Calculated properties

The (001) surface of PtSn4 [Ccce] (9.6 Å film) was studied in r²SCAN+SOC, where its calculated bandgap energy equals 0.0 eV. In experiments on bulk PtSn4 (orthorhombic PtSn4 type, Ccce), the band gap is 0 eV (metallic, no gap).
Within r²SCAN, GaAlNP [R3m] is found to have a calculated bandgap energy of 0.0 eV.